Simulation summary

intermetallic SrPd3Zn2(11-21) surface (space group P6/mmm, No. 191) / r2SCAN / work function 3.7 eV
C1 Er5 Ge3(10-11) surface (space group P63/mcm, No. 193) / r2SCAN / work function 2.9 eV
B2 ZrRu (space group Pm-3m), (100) surface / r2SCAN / work function 3.3 eV
Fe6Ge2Si (space group P-62m), (20-21) surface / r2SCAN / work function 4.4 eV
V6AlGe (vanadium aluminum germanide) (space group P4/mmm, No. 123), (312) surface / r2SCAN / work function 4.1 eV
V5Ge3C (space group P63/mcm), (21-32) surface / r2SCAN / work function 4.2 eV
B2 NiAl (space group Pm-3m), (211) surface, no spin / r2SCAN / work function 4.7 eV [expt.: NiAl (Pm-3m): work function = 4.8 eV (single crystal, (110) face)]
As1 Pd1 Se1(201) surface (space group P213, No. 198) / PBEsol / work function 5.0 eV
intermetallic Ta2Ru(103) surface (space group I4/mmm, No. 139) / PBEsol / work function 4.6 eV
hexagonal ε-niobium(III) nitride(10-11) surface / r2SCAN / work function 4.0 eV [expt.: NbN (phase not stated): work function = 3.92 eV]
intermetallic ZrMo7(113) surface (space group P4/mmm, No. 123) / PBEsol / work function 4.2 eV
YB (yttrium boride) (space group R-3m, No. 166), (01-18) surface / r2SCAN+D4 / work function 2.8 eV
intermetallic RhCu8(301) surface (space group I4/mmm, No. 139) / r2SCAN / work function 4.9 eV
BaSc2O2 (barium scandium oxide) (space group I4/mmm, No. 139), (107) surface / r2SCAN+rVV10 / work function 2.8 eV
Ti5Si4 (titanium silicide) (space group P41212, No. 92), (210) surface / r2SCAN / work function 4.1 eV
KBa4O5 (potassium barium oxide) (space group Immm, No. 71), (103) surface / r2SCAN+rVV10 / work function 3.2 eV